Simulation summary

Calculations on Cs4NaLiCo2F12 (R3m) with PBE0 yield a computed band gap of 3.2 eV. With LAK, we obtain for Cs2GeCl6(111) surface (Fm-3m) (film thickness 22.8 Å) a computed band gap of 2.8 eV. With PBEsol+D3(BJ), we obtain for a two-dimensional crystal of 2H-CdI2 (N = 2 layers) a computed band gap of 2.4 eV. When CdI2 (P-3m1) is measured, the band gap is 3.48 eV (an indirect gap, at 77 K, by optical absorption, on a single crystal). With PBE+D4, we obtain for SrCaSbI(110) surface (P4/mmm) (film thickness 16.5 Å) a computed band gap of 0.3 eV. With LDA, we obtain for SnS (Pnma) a computed band gap of 0.6 eV. Measurements on it find a band gap of 1.05 eV (alpha-SnS, orthorhombic Pnma). Calculations on CdMgTe2 (P3m1) with HSE06@PBE yield a computed band gap of 1.9 eV. Calculations on Gd4LuSc3O12 (gadolinium lutetium scandium oxide) (P-1) with HSE06 yield a computed band gap of 6.0 eV. With HSE06, we obtain for AlGaN2 (aluminum gallium nitride) (P4/mmm) a computed band gap of 2.5 eV.